Calculated properties

With HISS+SOC, we obtain for BaRu2SiP in I4mm a calculated electronic band gap of 0.00 eV.
With WC, we obtain for Mg₃HgTe₄ in No. 215 (under 4 GPa) a calculated electronic band gap of 1.26 eV.
With TPSS, we obtain for Cu3Au-type TiIr₃ (+1% biaxial strain parallel to (001)) a calculated electronic band gap of 0.00 eV.
With LDA, we obtain for RbCa₂Cl₅ in No. 71 (under 3 GPa) a calculated electronic band gap of 4.38 eV.
With HSE12, we obtain for Ge₇C in No. 38 (+0.8% biaxial strain parallel to (001)) a calculated electronic band gap of 0.00 eV.
With HSE06, we obtain for Pt₃Ag₂Cu in No. 164 (+1% axial strain in the [112̄0] direction) a calculated electronic band gap of 0.00 eV.
With LDA, we obtain for TaAlB in No. 63 a calculated electronic band gap of 0.00 eV.
With B3LYP, we obtain for MgCd₃STe₃ in No. 160 a calculated electronic band gap of 1.66 eV.
With r2SCAN, we obtain for Pb₂AlTaO₆ in No. 225 (under 4.5 GPa) a calculated electronic band gap of 3.21 eV.
With HSE06, we obtain for PbGe2S6 in Fdd2 (remark: doubtful: the result may owe much to the strain of another method's geometry) a calculated electronic band gap of 1.35 eV.
With HISS, we obtain for MgZn₃O₂S₂ in No. 5 a calculated electronic band gap of 3.57 eV.
Calculations on CdZn₂Te₃ in No. 157 with HSE06 yield a calculated electronic band gap of 1.86 eV.
With r2SCAN-L, we obtain for TiNbAl₆ in No. 65 a calculated electronic band gap of 0.00 eV.
With GFN1-xTB (tight binding), we obtain for SnSi₇ in No. 156 (-0.8% axial strain in the [11̄00] direction) a calculated electronic band gap of 0.00 eV.
Calculations on NaLi₃Cl₂I₂ in No. 5 with r2SCAN yield a calculated electronic band gap of 4.73 eV.
Calculations on Tl₂PdCl₃Br in No. 38 (uniaxial strain ∥ [001]: +1.6%, transverse dimensions constant) with r2SCAN yield a calculated electronic band gap of 1.13 eV.
Calculations on Ti₂SiN in No. 194 with r2SCAN+SOC yield a calculated electronic band gap of 0.00 eV.
With WC, we obtain for MoGeO2 in R-3m (-3% uniaxial strain along [11-20]) a calculated electronic band gap of 0.00 eV.
With HSE06, we obtain for TiPd₂Zn in No. 139 a calculated electronic band gap of 0.00 eV.
When CdP2 (P43212) is measured, the band gap is 2.02 eV (single crystal, 293 K). With r2SCAN, we obtain for CdP₂ in No. 33 a calculated electronic band gap of 1.62 eV.
With r2SCANh, we obtain for CdBe5S4Te2 in P3m1 a calculated electronic band gap of 2.15 eV.
Experiment gives MgZnO2 (alloy, P63mc) a band gap of 4.5 eV (film). Calculations on MgZnO₂ in No. 123 with HSE06 yield a calculated electronic band gap of 3.33 eV.
Calculations on Mg₂Cd₂STe₃ in No. 8 (-1.2% biaxial strain parallel to (001)) with PBEsol yield a calculated electronic band gap of 1.17 eV.
Calculations on Sn₂AlNbO₆ in No. 25 (using the Pb₂AlNbO₆ cell parameters) with r2SCAN+rVV10 yield a calculated electronic band gap of 1.53 eV.
Calculations on Ga₅AlPN₅ in No. 156 with PBEsol yield a calculated electronic band gap of 0.00 eV.
Calculations on Pb₅S₄Te in No. 166 with HSE06 yield a calculated electronic band gap of 0.89 eV.
With HISS, we obtain for In3Al2P2Sb3 in R3m a calculated electronic band gap of 0.40 eV.
With r2SCAN0, we obtain for CsNO₃ in No. 59 (+2% biaxial strain parallel to (100)) a calculated electronic band gap of 6.34 eV.
With LC-ωPBE, we obtain for Ti₄Pt₄Sn₃Si in No. 25 a calculated electronic band gap of 5.49 eV.
With vdW-DF2, we obtain for CsCl-type LiAu in Pm-3m (1 + 1 superlattice) a calculated electronic band gap of 0.00 eV.
Calculations on Ti₃Mo₃IrAl in No. 146 with HSE06 yield a calculated electronic band gap of 0.00 eV.
Calculations on Y₂SbTe in No. 12 with HISS yield a calculated electronic band gap of 0.00 eV.